Simulation summary

half-Heusler MgCuSb in #216 / HSE12+SOC / computed electronic band gap: 0.0 eV
Mg₃ZnO₄ in #12, +1.5% biaxial strain in the (100) plane / HSEsol / computed electronic band gap: 4.9 eV
RbVOBr₂Cl₂ in #5 / HSE06 (remark: doubtful: it relaxed to a cell whose proportions differ from the given one's by over 8%) / computed electronic band gap: 2.1 eV
Au₂BrI in #101 / B1WC / computed electronic band gap: 2.3 eV
In₂Ga₂S₃Se in #156 / r2SCAN50 / computed electronic band gap: 4.3 eV
CaPtF in #166 / HSE06 / computed electronic band gap: 0.2 eV
CoGe in Pnma, -2% biaxial strain in the (010) plane / HSE06 / computed electronic band gap: 0.0 eV [measured: unstrained CoGe (P213): band gap = 0 eV (metallic, no gap)]
Ti4AlN2S in P-6m2 / HSE06 / computed electronic band gap: 0.0 eV